## ordered Mg0.5Cd0.5Sn0.5Ge0.5O3 [R3, No. 146], ε_[1-100] = +1%, uniaxial
r²SCAN results
computed lowest direct bandgap: 2.261 eV

## Mo2Se3Te [P3m1], +1.5% uniaxial strain along [0001]
HSE06@PBE results
computed lowest direct bandgap: 1.712 eV
experiment: Mo2Se3Te (alloy, P63/mmc): optical gap 1.42 eV (1 layer, photoluminescence peak)

## Ga6TeSe2S3, freestanding sheet, uniaxial strain ε_xx = -0.8%, x ∥ shortest lattice vector
optB88-vdW results
computed lowest direct bandgap: 1.970 eV

## ordered Mg0.5Hg0.25Zn0.25Te [Cm, No. 8]
PBE results
computed lowest direct bandgap: 0.952 eV

## ordered BaZr0.5Ti0.5O3 [Fm-3m, No. 225], ε_[001] = +1%, uniaxial
PBEsol results
computed lowest direct bandgap: 2.295 eV

## ordered Cd0.5Zn0.5Se [P3m1, No. 156], lattice fixed to that of CdZnS2
HSEsol results
computed lowest direct bandgap: 2.065 eV
experiment: unstrained Cd0.5Zn0.5Se (alloy, F-43m): band gap 2.1 eV (experimental value quoted from Adachi's 2009 compilation)

## cubic perovskite strontium hafnate
GW (G0W0@LDA) results
computed lowest direct bandgap: 6.108 eV
experiment: SrHfO3 (Pnma): band gap 6.1 eV (film, spectroscopic ellipsometry)

## In3AlAs4 [R3m], on the lattice of In3AlP4
TPSS results
computed lowest direct bandgap: 0.785 eV

## Sr2NBr (strontium nitride bromide) [R-3m, No. 166]
PBE results
computed lowest direct bandgap: 2.001 eV

## GeMoN2F4 [Amm2, No. 38]
r2SCANh results
computed lowest direct bandgap: 3.753 eV

## Zr3Si5C8 [P3m1, No. 156], ε_[0001] = +1%, uniaxial
HSE06 results
computed lowest direct bandgap: 1.512 eV

## PbZn2I6 [R3m, No. 160]
LDA results
computed lowest direct bandgap: 2.052 eV